{"formula": "MgBa2As2(100) slab", "sg": "Cmc21", "case": "9.1 Å thin film", "xc": "HSE12s", "theoretical E_g [eV]": 0.97}
{"formula": "Ta6Cr5Mn", "sg": "Immm", "case": "(001) surface, 6.5 Å film", "xc": "HISS", "theoretical E_g [eV]": 0.00}
{"formula": "NbVO4", "sg": "I41/a", "xc": "HSE", "theoretical E_g [eV]": 2.27}
{"formula": "ScPd4ZnIn2", "sg": "Immm", "xc": "optB88-vdW", "theoretical E_g [eV]": 0.00}
{"formula": "CaMg2Cu4", "sg": "I4/mmm", "xc": "HSE", "theoretical E_g [eV]": 0.00}
{"formula": "AlBaSiF", "sg": "P4/nmm", "xc": "r2SCAN-L", "theoretical E_g [eV]": 0.00}
{"formula": "TaSn3S4Se4", "sg": "Pm", "xc": "HSE06+D3(BJ)", "theoretical E_g [eV]": 0.00}
{"formula": "GaZnBa(010) slab", "sg": "Pnma", "case": "9.7 Å thin film", "xc": "DFT-LDA", "theoretical E_g [eV]": 0.00}
{"formula": "Y2S2Se", "sg": "Immm", "xc": "GGA-PBEsol", "theoretical E_g [eV]": 1.72}
{"formula": "Al2Au2Y(100) slab", "sg": "I4/mmm", "case": "6.1 Å thin film", "xc": "HSE", "theoretical E_g [eV]": 0.00}
{"formula": "Pt2W", "sg": "Cmcm", "xc": "HSE03", "theoretical E_g [eV]": 0.00}
{"formula": "ordered MgSn0.5Si0.5P2(100) slab", "sg": "I-4", "case": "14.5 Å thin film", "xc": "HSE", "theoretical E_g [eV]": 1.69}
{"formula": "AuLiH2", "sg": "R-3m", "xc": "sX-LDA", "theoretical E_g [eV]": 1.41}
{"formula": "Sn2Sc7Te2", "sg": "Imm2", "xc": "r²SCAN", "theoretical E_g [eV]": 0.00}
{"formula": "PtK2TeSe", "sg": "C2/m", "xc": "HSE", "theoretical E_g [eV]": 1.72}
{"formula": "ordered Hf0.5Ti0.5S0.5Se1.5", "sg": "Pm", "case": "sheet, number of layers: 1", "xc": "HSE06+D3(BJ)", "theoretical E_g [eV]": 0.67}
{"formula": "Rh6Ti2B(111) slab", "sg": "Fm-3m", "case": "18.0 Å thin film", "xc": "r²SCAN", "theoretical E_g [eV]": 0.00}
{"formula": "fluorite-type purple plague(311) slab", "case": "16.3 Å thin film", "xc": "r²SCAN", "theoretical E_g [eV]": 0.00, "expt.": "bulk AuAl2 (Fm-3m): band gap = 0 eV (a metal, no gap)"}
{"formula": "Al2Cu2Pt", "sg": "P3m1", "xc": "BLYP", "theoretical E_g [eV]": 0.00}
{"formula": "ZnK4Sb2(10-10) slab", "sg": "R-3m", "case": "8.6 Å thin film", "xc": "HISS+SOC", "theoretical E_g [eV]": 0.92}
{"formula": "antifluorite magnesium germanide(110) slab", "case": "6.7 Å thin film", "xc": "HISS", "theoretical E_g [eV]": 0.33, "expt.": "bulk Mg2Ge (CaF2 type, Fm-3m): band gap = 0.57 eV (indirect, optical)"}
{"formula": "Pt2NiCu5", "sg": "R3m", "xc": "GGA-PBEsol", "theoretical E_g [eV]": 0.00}
{"formula": "Cu2HfS2Se", "sg": "C2/m", "case": "(100) surface, 9.2 Å film", "xc": "r2SCAN+SOC", "theoretical E_g [eV]": 1.35}
{"formula": "copper indium sulfide(010) slab", "sg": "Pnma", "case": "9.5 Å thin film", "xc": "HSE", "theoretical E_g [eV]": 1.43, "expt.": "bulk CuInS2 (chalcopyrite, I-42d): band gap = 1.55 eV (single crystal, optical absorption)"}